First-principles data

Task: estimate the r2SCAN result for Zr6VGa2 (P-62m).
Answer: states at the Fermi level 0.85 per eV per atom

Q: What does r2SCAN give for Rb7Au4H (C2/m)?
A: The nearest neighbours (Rb–H) is 2.62 Å, the nearest neighbours (Au–Au) is 2.82 Å and the nearest neighbours (Rb–Au) is 3.47 Å.

Q: What does r2SCAN give for NdMgSi2 (I4_1/amd)?
A: The nearest neighbours (Si–Si) is 2.31 Å, the nearest neighbours (Mg–Si) is 2.76 Å and the nearest neighbours (Nd–Si) is 3.11 Å.

Task: estimate the r2SCAN result for LaPd4GaAl2 (R-3m).
Answer: electrons per atom (filled shells, La 5d) 2.0, band centre from the Fermi level (filled shells, La 5d) -2.00 eV, electrons per atom (filled shells, La 4f) 0.2, band centre from the Fermi level (filled shells, La 4f) -1.89 eV, electrons per atom (filled shells, Pd 4d) 9.3 and band centre from the Fermi level (filled shells, Pd 4d) -3.76 eV

Q: What does r2SCAN+rVV10 give for Rb2AgSbS4 (P2_1/c)?
A: The elastic constant (C46) is 1.3 GPa.

Q: What does r2SCAN give for Li4P3 (Pnma)?
A: The volume is 15.7 Å³/atom.

Task: estimate the r2SCAN+SOC result for AgSbS3 (R-3).
Answer: valence spin splitting 0.00 meV, valence spin splitting coefficient α 0.00 eV Å, conduction spin splitting 0.00 meV and conduction spin splitting coefficient α 0.00 eV Å

Q: What does r2SCAN+rVV10 give for Ba2Pd4PtBi3 (P-4m2)?
A: The interband ε2 (0.5 eV) is 71, the interband ε2 (0.75 eV) is 38, the interband ε2 (1 eV) is 15, the interband ε2 (1.25 eV) is 15, the interband ε2 (1.5 eV) is 15 and the interband ε2 (2 eV) is 14.

Q: What does r2SCAN give for Zr2VPt (P4/mmm)?
A: The nearest neighbours (Zr–Pt) is 2.89 Å and the nearest neighbours (Zr–V) is 2.89 Å.

Q: What does r2SCAN+rVV10 give for Sm(NO3)3·6H2O (P-1)?
A: The nearest neighbours (H–O) is 0.97 Å, the nearest neighbours (N–O) is 1.22 Å and the nearest neighbours (Sm–O) is 2.36 Å.

Task: estimate the r2SCAN result for LaAsO3 (P21/c).
Answer: field gradient Vzz (La) -14.1 ×10²¹ V/m², field gradient's asymmetry (La) 0.20, quadrupole coupling size (La) 70.2 MHz, highest NQR line (La) 15.0 MHz, field gradient Vzz (As) -26.5 ×10²¹ V/m² and field gradient's asymmetry (As) 0.20

Q: What does r2SCAN give for Mg3PdZn2 (P4/mmm)?
A: The resistivity times mean free path along worst axis is 12.7 ×10⁻¹⁶ Ω m².

Q: What does r2SCAN+U give for KCrW2O8 (P-3m1)?
A: The energy above hull is 35 meV/atom and the density is 4.99 g/cm³.

In experiments on MgWO4 (P2/c), the band gap is 4.06 eV (wolframite, monoclinic).
Task: estimate the GW (G0W0 from r2SCAN) result for magnesium tungstate (P2/c).
Answer: calculated least direct gap 5.30 eV, quasiparticle weight at valence top 0.75, quasiparticle weight at conduction bottom 0.80, calculated band gap with spin-orbit coupling 4.99 eV and calculated least direct gap with spin-orbit coupling 5.29 eV

Task: estimate the r2SCAN result for Tb2Ir3Ge5 (Ibam).
Answer: plasma frequency 2.52 eV, rms Fermi velocity 3.56 ×10⁵ m/s, resistivity times mean free path 30.9 ×10⁻¹⁶ Ω m², lowest plasma frequency 2.47 eV, highest plasma frequency 2.61 eV and resistivity times mean free path along best axis 29.2 ×10⁻¹⁶ Ω m²

Q: What does r2SCAN give for C1b MnCoSb?
A: The shear modulus is 61.1 GPa, the Young's modulus is 153 GPa, the Poisson ratio is 0.25, the density is 7.84 g/cm³, the hydrostatic bulk modulus is 103 GPa and the universal anisotropy index is 0.00.

Q: What does r2SCAN give for Y2MgZn6 (P-3m1)?
A: The states at the Fermi level per eV per atom of its element (Y 4d) is 1.53 and the states at the Fermi level per eV per atom of its element (Zn 3d) is 0.011.

Q: What does r2SCAN+rVV10 give for C10H9BrN4S (P-1)?
A: The distance to the next valence band is 0.06 eV.

Q: What does r2SCAN give for CaLaPt2In4 (Amm2)?
A: The unscreened plasma energy of free electrons is 3.71 eV, the least unscreened plasma energy over polarisations is 3.52 eV, the lowest plasmon is 12.21 eV, the sunlight absorbed by an opaque piece is 43 %, the daylight through a 10 nm film is 23 % and the width of hyperbolic range is 0.00 eV.

Q: What does r2SCAN give for LaPtGa2Al (Imm2)?
A: The elastic constant (C44) is 50.3 GPa, the elastic constant (C55) is 45.2 GPa and the elastic constant (C66) is 46.3 GPa.

Q: What does r2SCAN+rVV10 give for Mg5Bi2 (C2/c)?
A: The unscreened plasma energy of free electrons is 3.67 eV, the least unscreened plasma energy over polarisations is 2.52 eV, the lowest plasmon is 12.77 eV, the plasmonic quality −ε1/ε2 at 633 nm is 0.25, the sunlight absorbed by an opaque piece is 33 % and the daylight through a 10 nm film is 16 %.

Task: estimate the r2SCAN result for Hf2NbGe6 (C222).
Answer: colour CIELAB (L*) 80, colour CIELAB (a*) 1, colour CIELAB (b*) -1 and colour CIELAB (C*) 2

Task: estimate the r2SCAN+U result for Cu3SnF8 (C222).
Answer: spin polarisation of current -100 %

Q: What does r2SCAN+rVV10 give for ordered Cs0.5K0.5YbBi (P4mm)?
A: The electron density of states mass is 0.57 m_e, the effective density of conduction states at 300 K is 1.1e+19 per cm³, the distance to the next conduction band is 0.37 eV and the distance to the next valence band is 0.00 eV.